intermetallic TiMoAl6 (P4/mmm, #123), +2% [001] uniaxial strain by DFT (r2SCAN) (remark: doubtful: it includes the strain energy of another functional's geometry) => strain energy 8.000 meV/atom
tantalum niobium nitride TaNb2N3 (P-62m, #189) by optB88-vdW => electronic density of states near the Fermi level (within about 0.4 eV) 0.193 states/eV per atom
monoclinic MnSb2S4 by rev-vdW-DF2 => mean atomic volume 22.7 A^3/atom; vs expt.: MnSb2S4 (Pnma): volume = 22.45 Å³/atom (diffraction)
rutile TiO2 (P42/mnm, #136), (100) biaxial strain, ε∥ = +3%, ε⊥ = 0 by rigid-ion Morse (force field) => strain energy 29.80 meV/atom, average in-plane stress (tensile positive) 14.21 GPa
potassium lithium tantalum oxide KLiTa2O6 (R3, #146), at a pressure of 1.5 GPa by revPBE => theoretical Eg 2.89 eV
Th2PtAu3 (P-6m2) by MACE-MPA-0 (machine-learned potential) => heat of formation -0.79 eV/atom
Ta2NbCN2 (Imm2, #44), -2% equibiaxial strain in (001) by PET-OMat-S (machine-learned potential) => mean atomic volume 11.6 A^3/atom
Cr3In2 (R-3m) by PET-OMat-S (machine-learned potential) (remark: without LO-TO splitting) => top zone-centre optical mode 336 cm^-1
intermetallic AgCu2Sn (Pmn21, #31), -1% equibiaxial strain in (001) by DFT (PBEsol) => electronic density of states near the Fermi level (within about 0.2 eV) 0.282 states/eV per atom, average in-plane stress (tensile positive) -1.420 GPa
W2MoReS8 (P3m1), +1.6% biaxial strain in the (11-20) plane, other dimensions held by PBE+D3(BJ) => electronic density of states near the Fermi level (within about 0.4 eV) 0.257 states/eV per atom, strain energy 3.436 meV/atom, average in-plane stress (tensile positive) 2.051 GPa
TaNb2C3 (Immm), -2.25% uniaxial strain along [001], other dimensions held by rev-vdW-DF2 => electronic density of states near the Fermi level (within about 0.2 eV) 0.328 states/eV per atom, strain energy 10.85 meV/atom, longitudinal stress in uniaxial tension (+) or compression (−) -14.30 GPa
SiSn (P-3m1, #164) by DFT (PBE) (remark: without LO-TO splitting) => top zone-centre optical mode 366 cm^-1
lithium magnesium fluoride Li2Mg3F8 (R-3m, #166) by DFT (LDA) => theoretical Eg 6.76 eV
yttrium scandium indium nitride Y2ScInN4 (P2/m, #10), -0.8% equibiaxial strain in (001) by DFT (PBE) => effective mass of electrons 0.27 m_e
intermetallic TiNbPt4Al2 (P4/mmm, #123) by AM05 => theoretical Eg 0.00 eV
indium aluminum phosphide InAl2P3 (Pmm2, #25), -1.2% equibiaxial strain in (010) by DFT (PBE) => mean atomic volume 22.2 A^3/atom
AuCu3-type ScPd3 by DFT (LDA) => electronic density of states near the Fermi level (within about 0.2 eV) 0.664 states/eV per atom, Fermi-surface average of vF 3.650 10⁵ m/s
intermetallic PtNi2 (P-3m1, #164) by DFT (PBE) => net spin moment 0.55 μB/atom
tetragonal PbTiO3, (100) biaxial strain, ε∥ = +3.6%, ε⊥ = 0 by DFT (PBE) (remark: doubtful: it includes the strain energy of another functional's geometry) => strain energy -8.509 meV/atom
Si2GeO6 (C222, #21), +2% equibiaxial strain in (100) by rigid-ion Morse (force field) => mean atomic volume 15.2 A^3/atom
molybdenum vanadium carbide MoVC2 (Pmma, #51) by vdW-DF-cx => electronic density of states near the Fermi level (within about 0.2 eV) 0.616 states/eV per atom
strontium calcium titanium oxide Sr2CaTi2O7 (I4mm, #107), -0.75% [001] uniaxial strain by rigid-ion Morse (force field) => strain energy 0.363 meV/atom, longitudinal stress in uniaxial tension (+) or compression (−) -1.220 GPa
ZrSiO4 (I41/amd, #141), +0.5% equibiaxial strain in (100) by DFT (PBEsol) => mean atomic volume 11.0 A^3/atom; vs expt.: unstrained ZrSiO4 (I41/amd): volume = 10.90 Å³/atom (diffraction)
half-Heusler TiPtGe (F-43m, #216), -1% equibiaxial strain in (111) by PET-MAD-S 1.6 (machine-learned potential) => mean atomic volume 17.3 A^3/atom
In2AlN3 (P-3m1) by DFT (PBE) => mean atomic volume 11.5 A^3/atom
PbGeTi2O6 (P4/mmm, #123), in the PbGeHf2O6 lattice by PBE+U => effective mass of electrons 0.31 m_e
iron antimonide FeSb2 (Pnnm, #58), relaxed from the Pnnm structure by DFT (PBEsol) => mean atomic volume 19.3 A^3/atom; vs expt.: volume = 20.32 Å³/atom (diffraction)
indium gallium sulfide InGaS2, 2D sheet, biaxially strained in plane by +1% by optB86b-vdW => effective mass of electrons 0.22 m_e
Co2AgPd (P-6m2), -1.6% uniaxial strain along [1-100] by DFT (PBE) => electronic density of states near the Fermi level (within about 0.4 eV) 1.112 states/eV per atom, spin polarisation in the vicinity of the Fermi level -72.94 %, max. atomic spin moment ms 1.930 Bohr magnetons, strain energy 2.123 meV/atom, longitudinal stress in uniaxial tension (+) or compression (−) -3.030 GPa
H2ZnSO5 (P-1, #2) by HSE06@PBE => theoretical minimum direct band gap 6.552 eV
Mg3CdZn2S6 (P3m1) by MACE-MPA-0+D3(BJ) (machine-learned potential) => polycrystalline shear modulus in the Voigt-Reuss-Hill approximation 19.27 GPa, VRH Young's modulus 52.59 GPa, elastic constant C11 98.76 GPa, elastic constant C12 50.83 GPa, elastic constant C13 43.71 GPa, elastic constant C33 108.2 GPa
intermetallic Lu2Fe2In (P4/mbm, #127) by DFT (PBE) => mean atomic volume 19.7 A^3/atom